Fe2NiSi6 [Immm] by r2SCAN meta-GGA => density ρ 4.90 g/cm³, crystal binding energy relative to isolated atoms 4.89 eV/atom, total DOS at the Fermi energy 0.471 per eV per atom
1T-germanium disulfide [P-3m1, #164] by optB86b-vdW => volume per atom 19.8 A^3/atom [expt.: GeS2 (I-42d): volume 22.88 Å³/atom (diffraction)]